When hexagonal ReB2 (+2% uniaxial strain along [1-100]) is calculated with PBEsol, the volume is 9 Å³/atom. In the lab, unstrained ReB2 (P63/mmc) shows a volume of 9.08 Å³/atom (diffraction).
We ran SevenNet-l3i5 (machine-learned potential) on Cu2In2HfSnO8 (Imm2, No. 44) and found that its volume is 13 Å³/atom.
When Mn6Zn2BN (P4/mmm) is calculated with MACE-MPA-0 (machine-learned potential), the volume is 12 Å³/atom.
We ran MACE-MPA-0 (machine-learned potential) on PdRuSi2 (P21/m, No. 11) (-1% biaxial strain in the (001) plane) and found that its volume is 14 Å³/atom.
We ran PBEsol on NbMo (Cmmm, No. 65) (at 8 GPa) and found that its volume is 16 Å³/atom.
We ran PBE on PbPdO2 (Imma, No. 74) (+0.75% uniaxial strain along [001]) and found that its volume is 16 Å³/atom. In the lab, unstrained PbPdO2 (Imma) shows a volume of 15.05 Å³/atom (diffraction).
When Mg2Ti3NiC (Fd-3m, No. 227) is calculated with PBE, the volume is 15 Å³/atom.
We ran PBEsol on PdFe (Pm-3m, No. 221) (remark: not the ground state) and found that its volume is 14 Å³/atom.
We ran MACE-MPA-0+D3(BJ) (machine-learned potential) on Pb2ZrTiO6 (R3m, No. 160) (-0.5% biaxial strain in the (0001) plane) and found that its volume is 14 Å³/atom.
We ran MEAM (force field) on FeCo3 (Pmm2, No. 25) and found that its volume is 11 Å³/atom.
When Hg6SSe2Te3 (P3m1, No. 156) is calculated with rev-vdW-DF2, the volume is 33 Å³/atom.
When B3 AlSb is calculated with PBEsol, the volume is 29 Å³/atom. In the lab, AlSb (F-43m) shows a volume of 28.86 Å³/atom (diffraction).